Computed values

rigid-ion Morse (force field) run on Sr2CaSn3O9 [P4/mmm], at 4.5 GPa finished: V/N = 12.9 A^3/atom
DFT (PBEsol) run on gold finished: V/N = 17.3 A^3/atom; vs experimental value: volume 16.96 Å³/atom (diffraction)
DFT (PBE) run on ordered Al₀.₅InGa₀.₅O₃ [R3, No. 146] finished: V/N = 11.2 A^3/atom
rigid-ion Morse (force field) run on orthorhombic barium titanate (remark: doubtful) finished: V/N = 12.8 A^3/atom; vs experimental value: volume 12.85 Å³/atom (diffraction)
DFT (PBE) run on B2 MgAu finished: V/N = 18.1 A^3/atom; vs experimental value: volume 17.31 Å³/atom (diffraction)
MACE-MPA-0 (machine-learned potential) run on BaMnSb₂ [I4/mmm, No. 139] finished: V/N = 30.8 A^3/atom; vs experimental value: volume 31.22 Å³/atom (diffraction)
SevenNet-0 (machine-learned potential) run on PbCaSn₂O₆ [P4/mmm, No. 123] finished: V/N = 13.7 A^3/atom
CHGNet 0.3.0 (machine-learned potential) run on diamond cubic Si [Fd-3m] finished: V/N = 20.4 A^3/atom; vs experimental value: volume 20.02 Å³/atom (298 K, diffraction)
SevenNet-l3i5 (machine-learned potential) run on SrPtZn [Ima2], -0.8% biaxial strain in the (001) plane finished: V/N = 22.5 A^3/atom
WC run on CdZn₅O₆ [P3m1, No. 156], external pressure of 12 GPa finished: V/N = 11.6 A^3/atom
DFT-LDA run on Ti2NiCu [P21/m] finished: V/N = 13.0 A^3/atom
PET-OMAD-S (machine-learned potential) run on ordered W₀.₂₅Mo₀.₇₅N [P3̄m1, No. 164] finished: V/N = 9.9 A^3/atom
PBE+D3(BJ) run on ZnSnO₂ [P4mm, No. 99] finished: V/N = 16.8 A^3/atom
r2SCAN meta-GGA run on YTaAg₂Cu₈ [R3m, No. 160], biaxially strained by +1% in the (0001) plane finished: V/N = 14.2 A^3/atom
DFT (PBE) run on WMoO6 [P4/mmm] finished: V/N = 14.1 A^3/atom
PET-OMAD-S (machine-learned potential) run on titanium dioxide [P3₂21, No. 154], biaxially strained by +1.6% in the (0001) plane finished: V/N = 19.8 A^3/atom; vs experimental value: unstrained TiO2 (P42/mnm): volume 10.38 Å³/atom (diffraction)
AM05 run on rock-salt TiN [Fm-3m], -1.5% biaxial strain in the (001) plane finished: V/N = 9.1 A^3/atom; vs experimental value: unstrained TiN (Fm-3m): volume 9.49 Å³/atom (diffraction)
DFT (PBEsol) run on ordered ZnS₀.₇₅Se₀.₂₅ [P3m1, No. 156] finished: V/N = 19.9 A^3/atom
EAM (force field) run on ruthenium finished: V/N = 13.6 A^3/atom; vs experimental value: volume 13.57 Å³/atom (diffraction)
SCAN run on Co₂Ir [I4/mmm, No. 139] finished: V/N = 11.7 A^3/atom
PET-OMat-S (machine-learned potential) run on ordered W₀.₂Mo₀.₈ [I4/m, No. 87] finished: V/N = 15.9 A^3/atom
r2SCAN meta-GGA run on CuGaW₂O₈ [P2, No. 3], biaxially strained by +3% in the (001) plane finished: V/N = 11.1 A^3/atom
CHGNet 0.3.0 (machine-learned potential) run on Y₃AlO₆ [R3, No. 146], biaxially strained by -0.8% in the (0001) plane finished: V/N = 12.8 A^3/atom
SevenNet-0+D3(BJ) (machine-learned potential) run on AlBN₂ [P3̄m1, No. 164], external pressure of 1 GPa finished: V/N = 11.0 A^3/atom